First-principles data

Electron carriers in strontium silver scandium selenide (SrAgScSe3) in P2_1/m was studied in r2SCAN with spin–orbit coupling (remark: The undoped crystal's own electrons and holes change the coefficient by 10 μV/K or more up to 10¹⁸ per cm³ at 900 K, and the second set's often at heavier doping and lower temperature too. Those values hang on the gap, and on giving electrons and holes the same relaxation time. r2SCAN usually makes a gap too narrow. HSE06 gives these bands a gap of 1.40 eV), where its Seebeck coefficient at 300 K (doping 1e+18 per cm³) equals -453 μV/K, its Seebeck coefficient at 300 K (doping 1e+19 per cm³) equals -260 μV/K, its Seebeck coefficient at 300 K (doping 1e+20 per cm³) equals -99 μV/K and its Seebeck coefficient at 300 K (doping 1e+21 per cm³) equals -22 μV/K. Within DFT-r2SCAN, β-Cu2V2O7 in C2/c is found to have a highest mode slope of 4.4 cm-1/GPa, a highest mode Gruneisen parameter of 0.31 and a bulk modulus of 69 GPa. Experimentally, it has a bulk modulus of 53.9 GPa (single crystal, single-crystal X-ray diffraction in helium). lutetium yttrium oxide (Lu11Y5O24) in C2 was studied in DFT-r2SCAN (remark: signs depend on the cell's orientation), where its piezoelectric stress coefficient (e34) equals -0.01 C/m² and its piezoelectric stress coefficient (e36) equals 0.01 C/m². Within HSE06 with spin–orbit coupling, electron carriers in barium yttrium gallium telluride (Ba2YGaTe5) in Cmc2_1 is found to have a Seebeck coefficient at 900 K (doping 1e+18 per cm³) of -485 μV/K, a Seebeck coefficient at 900 K (doping 1e+19 per cm³) of -330 μV/K and a Seebeck coefficient at 900 K (doping 1e+20 per cm³) of -150 μV/K.